DFT results

Measurements on Nb (Im-3m) find a C11 of 246.2 GPa (bcc, 298 K), a C12 of 132 GPa (bcc) and a C44 of 28.7 GPa (single crystal, 300 K). At the SCAN level, Nb (Im-3m) shows an average DOS within approximately ±0.2 eV of the Fermi level of 1.487 states/eV per atom, a mean carrier speed at the Fermi energy of 5.729 10⁵ m/s, an elastic stiffness constant C11 of 253.8 GPa, an elastic stiffness constant C12 of 140.1 GPa and an elastic stiffness constant C44 of -0.32 GPa.
At the HSE06@PBE level, InAl2P3 (P3m1) (+2% uniaxial strain along [1-100], other dimensions held) shows a calculated VBM–CBM gap of 1.99 eV.